## AgKCsSbCl6 (No. 131)
PET-OMat-S (machine-learned potential) results
shear modulus (Hill average): 7.20 GPa
Young's modulus (Hill average): 19.40 GPa
elastic constant C11: 26.28 GPa
elastic constant C12: 16.34 GPa
elastic constant C13: 14.77 GPa
elastic constant C33: 51.80 GPa

## VTi4CN4 (No. 160), uniaxial strain ε = +1% along [0001]
DFT-PBE results
lattice constant a: 2.989 Å
lattice constant c: 37.03 Å
density: 5.398 g/cm³
mean distance to the nearest neighbour: 2.109 Å
shortest distance from C to its first shell of neighbours: 2.073 Å
longest distance from C to its first shell of neighbours: 2.123 Å

## Co3O4 (Fd-3m)
DFT-PBE results
remark: not the ground state
volume: 9.6 Å³ per atom
experiment: volume 9.43 Å³/atom (301 K, diffraction)

## ordered Mg0.5Cd0.5SnO3 (No. 146)
SCAN results
volume: 12.0 Å³ per atom